First-principles data

Within r2SCAN meta-GGA, V2TaNbO8 [No. 35] (spins ferromagnetic) is found to have a length of lattice vector a of 6.613 angstrom, a unit-cell parameter b of 6.618 angstrom, a c of 6.057 angstrom, a mass density of 6.311 g/cm³ and a mean nearest-neighbour distance of 1.963 angstrom.
Within MACE-MPA-0 (machine-learned potential), FeIr2Zn [No. 123] (remark: not the ground state) is found to have a formation energy per atom of -0.08 eV/atom.
Cu3Nb2S8 [No. 164] was studied in PBEsol+SOC, where its mean density of states in a window of roughly ±0.4 eV centred on EF equals 0.573 states/eV per atom, its maximum local spin moment equals 0.162 μB and its maximum absolute site-resolved orbital moment m_orb equals 0.013 μB.
Within r2SCAN meta-GGA, RuCuZn2 [No. 131] is found to have a V/N of 13.0 Å³ per atom.
corundum-type In2O3 [R-3c] was studied in DFT (PBEsol), where its mass density equals 7.209 g/cm³, its mean nearest-neighbour distance equals 2.133 angstrom, its length of lattice vector a equals 5.518 angstrom, its c equals 14.55 angstrom and its avg. NN distance at the In site (6 neighbors) equals 2.197 angstrom. In experiments on it, the density is 7.3115 g/cm³ (α, corundum) and a = 5.49, c = 14.52 Å (corundum type).
MnIrCoPb [F-43m] was studied in PBEsol+DMFT, where its calculated band-gap energy equals 0.00 eV.
TiV3C3 [No. 160] (-3% biaxial strain in the (0001) plane) was studied in GFN1-xTB (tight binding), where its E_strained − E_unstrained equals 14.13 meV per atom and its avg. in-plane stress (+ = tension) equals -9.679 GPa.
Within r2SCAN meta-GGA, Pb3HfMn2O9 [No. 164] (remark: doubtful) is found to have a CBM effective mass of 0.69 m_e.
Within rMS-RPBEl, ferrous oxide [No. 139] (on the lattice of FeN) is found to have a mean density of states in a window of roughly ±0.4 eV centred on EF of 1.113 states/eV per atom and a maximum local spin moment of 3.492 μB. Experiment gives FeO (Fm-3m) an ordered moment of 4.03 μB (for Fe, for the composition Fe₀.₉₉O, at 8 K, by neutron diffraction, on a powder).
Within PET-OMat-S (machine-learned potential), MnCo3Ga4 [P4/mmm] (remark: without LO-TO splitting) is found to have a highest-frequency Γ mode without LO–TO splitting of 248 cm-1.
Within DFT (PBEsol), MgAg2SnS4 [No. 111] is found to have a V/N of 23.2 Å³ per atom.
Within DFT-LDA, CoCr2Se4 [No. 12] (+1.5% biaxial strain in the (001) plane) (remark: doubtful) is found to have a magnetization M of 0.60 μ_B/atom.
Ni4Pt4Cu [No. 139] (-1.5% biaxial strain in the (110) plane) was studied in DFT (PBEsol), where its magnetization M equals 0.41 μ_B/atom.
mercury(I) fluoride [No. 139] was studied in HSE06+D3 (remark: doubtful: two programs disagree under rev-vdW-DF2), where its calculated band-gap energy equals 2.51 eV.
RuNi8 [I4/mmm] was studied in MACE-MPA-0 (machine-learned potential), where its V/N equals 11.3 Å³ per atom.
Within HSE06+D3(BJ), AuBF5 [No. 85] is found to have a formation energy per atom of -1.96 eV/atom.
Ba2LaTaO6 [No. 14] was studied in sX-LDA, where its calculated band-gap energy equals 4.73 eV.
Within DFT (PBEsol), MnCd2 [No. 123] (remark: not the ground state) is found to have a mass density of 7.340 g/cm³, a mean nearest-neighbour distance of 2.747 angstrom, a length of lattice vector a of 4.649 angstrom, a c of 2.929 angstrom and an avg. NN distance at the Cd site (10 neighbors) of 3.000 angstrom.
NbCr2InB4 [Pmmm] was studied in r2SCAN meta-GGA, where its formation energy per atom equals -0.31 eV/atom.
TaIr [No. 51] was studied in HSEsol+SOC, where its mean density of states in a window of roughly ±0.4 eV centred on EF equals 0.634 states/eV per atom.
Within HSE06+D3, beta-gallium(II) selenide is found to have a calculated smallest direct gap of 1.949 eV. When it is measured, the smallest direct gap is 1.97 eV (powder, diffuse reflectance).
Within r2SCAN meta-GGA, Ba2CdN2 [No. 139] (on the lattice of Ba2ZnN2) is found to have a mean nearest-neighbour distance of 2.184 angstrom and an avg. NN distance at the Cd site (2 neighbors) of 2.007 angstrom.
Within PET-MAD-S 1.6 (machine-learned potential), Rh4AuMg3 [No. 141] is found to have a G_VRH of 56.75 GPa, a Young's modulus (Voigt–Reuss–Hill average) of 150.6 GPa, a highest zone-center phonon frequency of the computed cell of 332.3 cm-1, an E − E(P4/mmm ordering) of -3.798 meV per atom and a Poisson's ratio νH in the Hill approximation of 0.327.
Within r2SCAN meta-GGA, Ba2SnIn [Cm] (-4.5% uniaxial strain along [100]) is found to have a calculated band-gap energy of 0.00 eV.